Simulation summary

formula  space group  system  method  remark  highest Γ-point phonon frequency [cm^-1]  measured
PdPtH6  R-3  (10-10)-plane biaxial strain: -0.8%  DFT-PBEsol  without LO-TO splitting  1982  -
MgCd2ZnO4  R3m  +1.8% shear strain between [0001] and [11-20]  DFT-HSE06  without LO-TO splitting  615  -
ZnTe  F-43m  +1.5% shear strain between [110] and [001]  DFT-PBEsol  without LO-TO splitting  184  unstrained ZnTe (F-43m): highest zone-centre phonon 176.8 cm⁻¹ (inelastic neutron scattering at room temperature)
AgHfPO5  C2/c  -  MACE-MPA-0+D3(BJ) (machine-learned potential)  without LO-TO splitting  1037  -
CsLiSe  P-6m2  -  PBEsol+D3(BJ)  without LO-TO splitting  391  -
MgZrCu4  F-43m  -  DFT-HSE06  without LO-TO splitting  292  -
AlScN2  C2/m  -  SevenNet-0 (machine-learned potential)  without LO-TO splitting  787  -
Pd3Sn  Pmmn  -  DFT-r2SCAN  without LO-TO splitting  202  -
CaMgIn  P4/nmm  at p = 4 GPa  PET-OMat-S (machine-learned potential)  without LO-TO splitting  260  -
YAu  Cmcm  constrained to the YPd lattice  DFT-HSE06  without LO-TO splitting  186  -
ordered Mg0.2Cd0.8O  I-4  -  PBEsol0+SOC  without LO-TO splitting  526  -
BaSrPtGa  R3m  -  MACE-MPA-0 (machine-learned potential)  without LO-TO splitting  152  -
ScHf4Ti  Amm2  (100)-plane biaxial strain: +2.4%  DFT-PBEsol  without LO-TO splitting  215  -
LiLaSTe  P3m1  -  HISS  without LO-TO splitting  367  -
ZrIn2Al  I-4m2  -  DFT-PBEsol  without LO-TO splitting  219  -
Sc2IrSn  P4/mmm  -  SevenNet-0 (machine-learned potential)  without LO-TO splitting  212  -
NbMo3Al4  Pm  -  DFT-r2SCAN  without LO-TO splitting  374  -
YAgTe2  P-3m1  -  DFT-r2SCAN  without LO-TO splitting  179  -
In2S3  R-3c  -1% biaxial strain in the (11-20) plane  MACE-MPA-0 (machine-learned potential)  without LO-TO splitting  318  unstrained In2S3 (beta, I41/amd): highest zone-centre phonon 368 cm⁻¹ (300 K, Raman)
Cs2RuZnC6N6  Fm-3m  -  MACE-MPA-0 (machine-learned potential)  without LO-TO splitting  2142  -
In3Al2Sb2As3  R3m  +1% uniaxial strain along [1-100]  DFT-PBEsol  without LO-TO splitting  352  -
ordered HgGeP1.5As0.5  C2  -  DFT-r2SCAN  without LO-TO splitting  371  -
In5NP3As  Imm2  -  DFT-PBEsol  without LO-TO splitting  389  -
ordered BeCd0.5Zn0.5Te2  P3m1  -  SevenNet-0 (machine-learned potential)  without LO-TO splitting  442  -
CaPd2Sb  R-3m  -  DFT-HSE06  without LO-TO splitting  199  -
CaLaPdZn2  Imm2  -  DFT-HSE06  without LO-TO splitting  222  -
TiFeCoSi  F-43m  (001) biaxial strain, ε∥ = +1.5%, ε⊥ = 0  DFT-PBEsol  without LO-TO splitting  327  -
Sc4As3S  Cmmm  -  DFT-r2SCAN  without LO-TO splitting  288  -
Cu2ZnGeTe3S  Cm  -  DFT-r2SCAN  without LO-TO splitting  301  -
W2Ru3Cu3  Amm2  -  DFT-PBEsol  without LO-TO splitting  272  -
MnFePdGa  F-43m  -  MACE-MPA-0 (machine-learned potential)  without LO-TO splitting  204  -
Al2GeS  I-42d  (110)-plane biaxial strain: -1%  SevenNet-l3i5 (machine-learned potential)  without LO-TO splitting  324  -